Computed values

- tetragonal Al2PdTc (space group P4/mmm): DFT-r2SCAN (remark: the magnetic order is undecided) maximum atomic magnetic moment μ_max 0.25 μB, saturation magnetisation μ_0M_s 0.06 T, abs(P(E_F)) 39 %, energetic preference for ferromagnetism over the lowest-lying alternative ordering 2 meV per magnetic atom
- Mn2Pd3 (space group Cmmm): DFT-r2SCAN maximum atomic magnetic moment μ_max 4.14 μB, saturation magnetisation μ_0M_s 0.00 T, abs(P(E_F)) 0.00 %, energetic preference for ferromagnetism over the lowest-lying alternative ordering -140 meV per magnetic atom [measured: Mn0.80Pd1.20 (alloy, CuAuI type, P4/mmm): ordered moment 4.2 μB (for Mn, 298 K, neutron diffraction)]
- cubic Be4MoHf (space group F-43m): DFT-r2SCAN maximum atomic magnetic moment μ_max 0.71 μB, saturation magnetisation μ_0M_s 0.23 T, abs(P(E_F)) 52 %, energetic preference for ferromagnetism over the lowest-lying alternative ordering 23 meV per magnetic atom
- orthorhombic ordered V5Ge1.5Si1.5 (space group Fmm2): DFT-r2SCAN (remark: the magnetic order is undecided) maximum atomic magnetic moment μ_max 0.68 μB, saturation magnetisation μ_0M_s 0.00 T, abs(P(E_F)) 0.00 %, energetic preference for ferromagnetism over the lowest-lying alternative ordering -3.3 meV per magnetic atom
- Ni3V2O8 (space group Cmce): DFT-r2SCAN (remark: the magnetic order is undecided) maximum atomic magnetic moment μ_max 1.61 μB, saturation magnetisation μ_0M_s 0.17 T, energetic preference for ferromagnetism over the lowest-lying alternative ordering -2 meV per magnetic atom [measured: ordered moment 2.28 μB (single crystal, for Ni, 0.1 K, single-crystal neutron diffraction)]
- CoO2 (space group C2/m): r²SCAN+U maximum atomic magnetic moment μ_max 0.88 μB, saturation magnetisation μ_0M_s 0.00 T, energetic preference for ferromagnetism over the lowest-lying alternative ordering -11 meV per magnetic atom
- rhombohedral Co3Fe3Si2 (space group R3m): DFT-r2SCAN maximum atomic magnetic moment μ_max 2.96 μB, saturation magnetisation μ_0M_s 1.48 T, abs(P(E_F)) 100 %, energetic preference for ferromagnetism over the lowest-lying alternative ordering 87 meV per magnetic atom [measured: Fe1.5Co1.5Si (alloy, Fm-3m): saturation moment per atom 1.405 μB (1.8 K, SQUID magnetometry)]
- rhombohedral Al2Ir3Ti3 (space group R3m): DFT-PBEsol maximum atomic magnetic moment μ_max 1.17 μB, saturation magnetisation μ_0M_s 0.00 T, abs(P(E_F)) 0.00 %, energetic preference for ferromagnetism over the lowest-lying alternative ordering -26 meV per magnetic atom
- tetragonal Au3PdSr2Ba8O16 (space group P-4m2): DFT-r2SCAN (remark: the magnetic order is undecided) maximum atomic magnetic moment μ_max 0.38 μB, saturation magnetisation μ_0M_s 0.02 T, energetic preference for ferromagnetism over the lowest-lying alternative ordering -2 meV per magnetic atom
- orthorhombic GaAg3La4 (space group Amm2): DFT-r2SCAN maximum atomic magnetic moment μ_max 0.17 μB, saturation magnetisation μ_0M_s 0.00 T, abs(P(E_F)) 0.00 %, energetic preference for ferromagnetism over the lowest-lying alternative ordering -5 meV per magnetic atom
- triclinic WIr7N16 (space group P1): DFT-r2SCAN (remark: the magnetic order is undecided) maximum atomic magnetic moment μ_max 0.43 μB, saturation magnetisation μ_0M_s 0.05 T, energetic preference for ferromagnetism over the lowest-lying alternative ordering 0.0 meV per magnetic atom
- antiperovskite GaCo3N: DFT-r2SCAN maximum atomic magnetic moment μ_max 1.05 μB, saturation magnetisation μ_0M_s 0.73 T, abs(P(E_F)) 48 %, energetic preference for ferromagnetism over the lowest-lying alternative ordering 82 meV per magnetic atom